First-principles data

formula & symmetry & case & experiment & method & remark & result \\
\hline
wurtzite AlP & P63mc & -3.6% biaxial strain in the (11-20) plane & unstrained AlP (phase not stated): smallest direct gap 3.62 eV (77 K) & GW (G0W0@LDA) & - & calculated smallest direct gap 2.830 eV \\
Al2Fe3Mo3C2 & P-4m2 & pressure: 4 GPa & - & DFT (PBE) & - & net moment 0.49 μB/atom \\
InYN2 & P4/mmm & - & - & DFT (PBEsol) & - & elastic constant C33 301.0 GPa; elastic constant C44 107.8 GPa \\
In4Si3O12 & I-43d & - & - & DFT (PBE) & - & calculated band gap 1.15 eV \\
Ga2La & P6/mmm & in the SrGa2 lattice & - & AM05 & - & density of states within about 0.2 eV of the Fermi level 0.594 states/eV per atom; mean Fermi velocity 4.681 10⁵ m/s \\
wurtzite BP & P63mc & uniaxial strain ε = -3% along [11-20] & - & MACE-MPA-0 (machine-learned potential) & - & energy relative to the unstrained cell 9.155 meV/atom; uniaxial stress, positive in tension -8.293 GPa \\
ZnCdS2 & P3m1 & - & - & GW (G0W0@PBEsol) & doubtful: differences from other cells or methods may come from unequal k-meshes, smearings or other settings & calculated smallest direct gap 2.377 eV \\
Fe2Ni2Co & R3m & - & - & PET-OMat-S (machine-learned potential) & - & shear modulus (Hill average) 60.53 GPa; Young's modulus (Hill average) 161.7 GPa; elastic constant C11 278.1 GPa; elastic constant C12 130.4 GPa; elastic constant C13 82.07 GPa; elastic constant C33 333.7 GPa \\
beta-MnAu & - & - & - & MS2 & not the ground state & volume 16.2 Å³/atom \\
HfSiC2 & R3m & - & - & DFT (PBE) & without LO-TO splitting & top optical phonon 765 cm-1 \\
ScAl2BN4 & Amm2 & - & - & PBE+D3(BJ) & doubtful: the gap is so narrow that the bands may be inverted & mean electron mass 0.29 m_e \\
CoPtGeSi & Pmn21 & - & - & DFT-LDA & - & volume 13.6 Å³/atom \\
Al2PAs & P3m1 & uniaxial strain ε = +0.5% along [11-20] & - & r2SCAN meta-GGA & - & calculated smallest direct gap 2.595 eV \\
B2 AlRh & Pm-3m & - & - & DFT (PBEsol) & - & elastic constant C44 120.3 GPa; Poisson's ratio (Hill average) 0.297; longitudinal speed of sound in a polycrystal 6.504 km/s; transverse speed of sound in a polycrystal 3.497 km/s; elastic Debye temperature 492.7 K \\
AlFeY2O6 & Fm-3m & pressure: 5 GPa & - & LAK & - & density of states within about 0.2 eV of the Fermi level 0.411 states/eV per atom; spin polarisation near the Fermi level -100 %; largest spin moment on one atom 0.882 μB \\
fcc Mg & - & - & Mg (P63/mmc): volume 23.79 Å³/atom (diffraction) & MEAM (force field) & - & volume 23.2 Å³/atom \\
ZrHfN2 & C2/m & R-3m ordered phase & - & DFT (PBEsol) & - & volume 11.6 Å³/atom \\
Sn2BiLiO6 & P4/mmm & - & - & DFT (PBEsol) & - & calculated band gap 1.53 eV \\
orthorhombic ZnCl2 & - & - & ZnCl2 (P21/c): volume 25.33 Å³/atom (diffraction) & PBE+D3(BJ) & - & volume 24.6 Å³/atom \\
In2Sc2YN5 & Imm2 & - & - & optB88-vdW & doubtful & hole mass (harmonic mean over directions) 0.399 m_e \\
simple cubic Ge & Pm-3m & - & - & r2SCAN meta-GGA & doubtful & density of states within about 0.2 eV of the Fermi level 0.446 states/eV per atom; mean Fermi velocity 14.47 10⁵ m/s \\
InAu & P4/mmm & uniaxial strain ε = +3% along [001] & - & MACE-MPA-0 (machine-learned potential) & - & energy relative to the unstrained cell 0.348 meV/atom; uniaxial stress, positive in tension 0.090 GPa \\
NiAgSn8 & C222 & - & - & DFT (PBEsol) & - & density 7.862 g/cm³; mean distance to the nearest neighbour 2.711 Å; lattice constant a 6.408 Å; lattice constant b 11.44 Å; lattice constant c 6.430 Å; mean distance from the Ag site to its 8 nearest neighbours 2.881 Å \\
CdZnC2O6 & R-3 & - & - & PET-OMat-S (machine-learned potential) & - & volume 10.9 Å³/atom \\
SnZrTe4 & - & 2D slab, biaxial in-plane strain ε = +1.6% & - & DFT-LDA & doubtful & density of states within about 0.2 eV of the Fermi level 0.349 states/eV per atom \\
Zn2MgO3 & Cm & - & - & r2SCAN meta-GGA & doubtful: it includes the strain energy of another functional's geometry & energy relative to the Imm2 order 0.339 meV/atom \\
CdBaOSe & Cmcm & - & - & PET-OMat-S (machine-learned potential) & without LO-TO splitting & top optical phonon 521 cm-1 \\
ScAuSi & P-6m2 & -1% biaxial strain in the (0001) plane & - & PET-MAD-S 1.6 (machine-learned potential) & - & energy relative to the unstrained cell 2.769 meV/atom; mean in-plane stress, positive in tension -2.596 GPa \\
SiO2 & Cmce & - & SiO2 (P3221): volume 13.03 Å³/atom (diffraction) & DFT (PBEsol) & - & volume 17.5 Å³/atom \\
MoN & I4/mmm & - & - & PBE+D3(BJ) & - & density of states within about 0.2 eV of the Fermi level 0.477 states/eV per atom; energy relative to the P63mc structure 324.0 meV/atom \\
ceria (CeO2) & - & - & band gap 3.2 eV (bulk) & DFT-LDA & - & calculated band gap 1.92 eV \\
Cu3Co3V2 & C2/m & - & - & PET-OMat-S (machine-learned potential) & - & volume 11.5 Å³/atom \\